{"formula": "HfTiN₂BrCl", "sg": "#6", "xc": "PBE+D3(BJ)", "remark": "doubtful", "mean electron mass [m_e]": 0.50}
{"formula": "LiAg₃O₂ (lithium silver oxide)", "sg": "#72", "case": "neutral Li monovacancy, 24-atom supercell, elemental reference states", "xc": "GGA-PBEsol", "remark": "doubtful: it includes the strain energy of another functional's geometry", "defect formation energy [eV]": 3.79}
{"formula": "Al₄AsPSb₂", "sg": "#6", "xc": "GGA-PBE", "density [g/cm³]": 3.667, "mean distance to the nearest neighbour [Å]": 2.490, "lattice constant a [Å]": 5.889, "lattice constant b [Å]": 4.186, "lattice constant c [Å]": 8.400, "β of the conventional cell [°]": 90.02}
{"formula": "HfSn₂S₆ (hafnium tin sulfide)", "sg": "#12", "case": "two-dimensional crystal, N = 2 layers", "xc": "DFT-LDA", "ionization energy [eV]": 6.69}
{"formula": "Hg₄Zn₄Se₃STe₄", "sg": "#6", "xc": "GGA-PBE", "energy of formation [eV/atom]": -0.33}
{"formula": "Na₄Cl₃F", "sg": "#221", "xc": "MACE-MPA-0 (machine-learned potential)", "shear modulus (Hill average) [GPa]": 15.29, "Young's modulus (Hill average) [GPa]": 37.71, "Poisson's ratio (Hill average)": 0.233, "longitudinal speed of sound in a polycrystal [km/s]": 4.564, "transverse speed of sound in a polycrystal [km/s]": 2.692, "elastic Debye temperature [K]": 319.9}
{"formula": "zinc-blende AlP", "sg": "F-43m", "case": "(110) surface, 13.5 Å film", "xc": "PBEsol+D3", "ionization energy [eV]": 5.58}
{"formula": "AlN (aluminum nitride)", "case": "(10-10) thin film, ≈14 Å thick, Al → Sc substitution at the outermost Al sites", "xc": "GGA-PBE", "electron affinity [eV]": 1.93}
{"formula": "CsGaS₂-mC16 (001) surface", "case": "film 5.5 angstroms in thickness", "xc": "vdW-DF-cx", "ionization energy [eV]": 5.01}
{"formula": "Ta₂O₅ (tantalum oxide)", "sg": "#59", "case": "O-site N (site 3 of 3), 10% N-doped", "xc": "GGA-PBEsol", "remark": "doubtful: the moment doesn't fit the electron count, so bands are partly filled on this k-mesh", "net spin moment of the cell [μB]": 0.714, "largest spin moment on one atom [μB]": 0.361}
{"formula": "Sc4InN5", "sg": "C2/m", "case": "Se substituting for N (next to 2 In and 4 Sc), 1 in 15", "xc": "GGA-PBE", "substitution energy [eV]": 2.53}
{"formula": "PdNiGaAs (palladium nickel gallium arsenide)", "sg": "#31", "case": "(010) surface plane, film 11.3 angstroms in thickness", "xc": "r2SCAN+rVV10", "density of states within about 0.2 eV of the Fermi level [states/eV per atom]": 0.455}
{"formula": "ordered Ga₀.₅Al₁.₅O₃", "sg": "#146", "measured": "Ga0.5Al1.5O3 (alloy, R-3c): band gap = 7.88 eV (film, XPS energy-loss onset)", "xc": "PW91", "theoretical widest gap near the Fermi level [eV]": 4.554, "theoretical gap between filled and empty levels [eV]": 4.554}
{"formula": "GaAl6PAs6", "sg": "P1", "case": "neutral P-on-As antisite (site 6 of 6), 28-atom cell", "xc": "GGA-PBEsol", "theoretical widest gap near the Fermi level [eV]": 1.304, "theoretical gap between filled and empty levels [eV]": 1.304}
{"formula": "alpha-Sn", "case": "P on a lattice site, substitution level 1/32", "xc": "r²SCAN", "density of states within about 0.4 eV of the Fermi level [states/eV per atom]": 0.122}
{"formula": "GaBAs₂", "sg": "#160", "xc": "GGA-PBEsol", "volume [Å³/atom]": 18.2}
{"formula": "ScInN2", "sg": "R-3m", "case": "(11-20) surface, 8.1 Å film", "xc": "GGA-PBE", "remark": "doubtful: it includes the strain energy of another functional's geometry", "surface energy [J/m2]": 2.07}
{"formula": "Zr₃SnSi₄S₂O₁₄", "sg": "#6", "xc": "HSE06@PBE", "theoretical band gap [eV]": 3.13}
{"formula": "WTiSi₄ (tungsten titanium silicide)", "sg": "#2", "xc": "MACE-MPA-0 (machine-learned potential)", "volume [Å³/atom]": 13.6}
{"formula": "Ti₂Pd₃Si₂ (titanium palladium silicide)", "sg": "#160", "case": "Si-site Ge (11-fold site), 25% Ge-doped", "xc": "GGA-PBEsol", "density of states within about 0.4 eV of the Fermi level [states/eV per atom]": 0.460}
{"formula": "TiWAl6", "sg": "C2/m", "case": "neutral C interstitial, 24-atom cell", "xc": "r²SCAN", "density of states within about 0.4 eV of the Fermi level [states/eV per atom]": 0.275}
{"formula": "In₂Ga₄PSb₅", "sg": "#6", "case": "In-site Cd (next to 4 Sb), substitution level 1/4", "xc": "GGA-PBE", "lattice constant a [Å]": 7.627, "lattice constant b [Å]": 4.363, "lattice constant c [Å]": 10.91, "mean distance from the doped site to its 4 nearest neighbours [Å]": 2.772, "change in volume per atom [%]": -0.674}
{"formula": "Heusler Co₂MnSi (110) surface", "case": "film 3.9 angstroms in thickness", "xc": "GGA-PBEsol", "net moment [μB/atom]": 1.12}
{"formula": "MoSTe", "sg": "Cm", "case": "sheet, 3 layers", "xc": "DFT-LDA", "theoretical band gap [eV]": 0.77}
{"formula": "SnSi₂Ge₃", "sg": "#8", "case": "Ge-site Sb (site 6 of 6), substitution level 1/18", "xc": "GGA-PBEsol", "theoretical gap between filled and empty levels [eV]": 0.000}
{"formula": "ordered Hf₀.₅Zr₀.₅Se₂", "case": "neutral Hf monovacancy in a sheet, cell size N_atoms = 24", "xc": "r²SCAN", "height between the outermost atoms [Å]": 3.690, "mean outward shift of the defect site's first shell of neighbours [Å]": -0.126, "largest shift of a host atom [Å]": 0.774}
{"formula": "Hf3ZrSSe7", "sg": "Cm", "case": "sheet, 1 layer", "xc": "PBE+D3(BJ)", "mean distance to the nearest neighbour [Å]": 2.642, "height between the outermost atoms [Å]": 3.230, "lattice constant a [Å]": 3.731, "lattice constant b [Å]": 12.88}
{"formula": "ZrSiN2O", "sg": "Cc", "case": "(010) surface, 11.5 Å film", "xc": "MACE-MPA-0 (machine-learned potential)", "surface energy [J/m2]": 1.28}
{"formula": "ordered TaAs₀.₅P₀.₅ (010) surface", "sg": "#44", "case": "film 8.5 angstroms in thickness", "xc": "GGA-PBEsol", "mean distance to the nearest neighbour [Å]": 2.512, "distance between the film's outermost nuclei [Å]": 7.053, "shortest distance between two atoms [Å]": 2.443}
{"formula": "ordered Hf₀.₅Zr₀.₅O₂ (001) surface", "sg": "#113", "case": "film 6.4 angstroms in thickness", "xc": "GGA-PBE", "electron affinity [eV]": 2.29}
{"formula": "InGaAl₂O₆ (indium gallium aluminum oxide)", "sg": "#8", "xc": "HSE06+D4", "theoretical widest gap near the Fermi level [eV]": 4.669, "theoretical gap between filled and empty levels [eV]": 4.669}
{"formula": "WSnSe₄ (tungsten tin selenide)", "sg": "#187", "case": "W-site Cr, substitution level 1/4", "xc": "rev-vdW-DF2", "remark": "doubtful", "lattice constant a [Å]": 3.505, "lattice constant c [Å]": 12.90, "mean distance from the doped site to its 6 nearest neighbours [Å]": 2.527, "change in volume per atom [%]": -0.968}